Computed values

palmierite-type Ba3Nb2O8 [R-3m, No. 166] | r2SCAN | average volume per atom 17.4 A^3/atom [experimental value: volume = 17.29 Å³/atom (diffraction)]
AgCu2O2(SO4)2 [C2/m, No. 12] | r2SCAN | average volume per atom 11.9 A^3/atom
niobium nitride [Fm-3m, No. 225] | r2SCAN | average volume per atom 10.7 A^3/atom [experimental value: volume = 10.52 Å³/atom (diffraction)]
ordered CdTe0.25Se0.75 [P-43m, No. 215] | r2SCAN+rVV10 | average volume per atom 29.9 A^3/atom
L12 Pt3Pb [Pm-3m] | r2SCAN | average volume per atom 17.1 A^3/atom [experimental value: volume = 16.71 Å³/atom (diffraction)]
VInO3 [C2/c, No. 15], random alloy | r2SCAN+U | average volume per atom 11.5 A^3/atom
NiSi1−xGex (x = 0.75) [Pnma, No. 62], random alloy | r2SCAN | average volume per atom 12.9 A^3/atom
IrxRh1−xO2 (x = 0.75) [P42/mnm, No. 136], random alloy | r2SCAN | average volume per atom 10.6 A^3/atom